First-principles data

- γ′-trinickel aluminide [Pm-3m, cubic], +2.4% biaxial strain in the (110) plane: SOGGA mean atomic volume 11.2 Å^3/atom
- AgCu₂SbTe₄ [I-42m, tetragonal], at 6 GPa: r2SCAN mean atomic volume 26.9 Å^3/atom
- yttrium aluminum telluride (YAlTe₂) [Pm, monoclinic]: PET-MAD-S 1.6 (machine-learned potential) mean atomic volume 27.0 Å^3/atom
- Ba₂HgO₂Br₂ [C2/m, monoclinic]: SevenNet-0 (machine-learned potential) mean atomic volume 27.9 Å^3/atom
- niobium tungsten sulfide (NbWS₄) [P2/m, monoclinic]: BEEF-vdW mean atomic volume 20.3 Å^3/atom
- strontium cadmium oxide (Sr₂Cd₃O₅) [Immm, orthorhombic]: HSE06 mean atomic volume 15.3 Å^3/atom
- LaLuO₃ (lanthanum lutetium oxide) [P-6m2, hexagonal]: PBEsol mean atomic volume 19.6 Å^3/atom
- GaAlB₂P₄ [Pm, monoclinic], -0.8% biaxial strain in the (100) plane: MACE-MPA-0 (machine-learned potential) mean atomic volume 15.8 Å^3/atom
- CuAl5 [C2/m]: PBEsol mean atomic volume 15.2 Å^3/atom
- SnSe₂O₆ [P2₁/c, monoclinic]: HSE06 mean atomic volume 15.4 Å^3/atom
- AuPS₂ [Cm, monoclinic], +0.8% uniaxial strain along [001]: PBEsol+D3(BJ) mean atomic volume 20.0 Å^3/atom
- GaNbO₄ (gallium niobate) [C2/m, monoclinic], +1.5% biaxial strain in the (010) plane: r2SCAN mean atomic volume 12.7 Å^3/atom [measured: unstrained GaNbO4 (C2): volume 12.59 Å³/atom (diffraction)]
- cesium mercury telluride (Cs₂HgTe₂) [I4/mmm, tetragonal]: PBEsol mean atomic volume 54.8 Å^3/atom
- Rb₂PdCl₃Br [Amm2, orthorhombic]: HSE06 mean atomic volume 35.0 Å^3/atom
- Li₆YLuBi₄ intermetallic [C2/m, monoclinic]: PBEsol mean atomic volume 21.7 Å^3/atom
- BeO [P42/mnm], +2.4% biaxial strain in the (100) plane: PBEsol mean atomic volume 7.4 Å^3/atom [measured: unstrained BeO (P42/mnm): volume 6.97 Å³/atom (diffraction)]
- SrZn2F6 [C2/m], -2.4% biaxial strain in the (001) plane: PBEsol mean atomic volume 14.3 Å^3/atom
- scandium yttrium gallium nitride (Sc₃Y₂GaN₆) [P3m1, trigonal]: PBEsol mean atomic volume 14.2 Å^3/atom
- TiO (titanium monoxide) [P-62m, hexagonal]: LDA mean atomic volume 9.9 Å^3/atom [measured: TiO (Fm-3m): volume 9.11 Å³/atom (diffraction)]
- A15 V3Ge [Pm-3n]: SevenNet-0 (machine-learned potential) mean atomic volume 13.5 Å^3/atom [measured: volume 13.69 Å³/atom (diffraction)]
- strontium platinum silicide (SrPt₃Si₂) [P6/mmm, hexagonal]: vdW-DF2 mean atomic volume 19.8 Å^3/atom
- Cd3ZnO4 [P-43m]: PBEsol mean atomic volume 14.9 Å^3/atom
- SrGe₄O₉ [C2, monoclinic]: PBEsol mean atomic volume 12.5 Å^3/atom [measured: SrGe4O9 (P321): volume 12.60 Å³/atom (293 K, diffraction)]
- InAlSn₂ intermetallic [P4/mmm, tetragonal]: HSE06 (remark: doubtful: it relaxed to a cell whose proportions differ from the given one's by over 8%) mean atomic volume 24.8 Å^3/atom
- La₂YCd intermetallic [P4/mmm, tetragonal]: HSE06 mean atomic volume 32.2 Å^3/atom
- ScAl2N3 [I-4m2], -2.25% uniaxial strain along [100]: GAM mean atomic volume 11.8 Å^3/atom
- W₂N (ditungsten nitride) [Pnnm, orthorhombic]: r2SCAN+SOC mean atomic volume 12.2 Å^3/atom
- magnesium scandium carbide (Mg₂Sc₆C) [Fm-3m, cubic]: PBEsol mean atomic volume 21.3 Å^3/atom
- WPdNi₂ intermetallic [I-4m2, tetragonal]: MACE-MPA-0 (machine-learned potential) mean atomic volume 13.1 Å^3/atom
- GaAlNAs [R3m, rhombohedral]: PBEsol mean atomic volume 16.3 Å^3/atom
- FeMg2 [Cmcm]: HSE06 mean atomic volume 18.7 Å^3/atom
- GaAl2BN4 [I-4], at 4 GPa: PBEsol mean atomic volume 9.2 Å^3/atom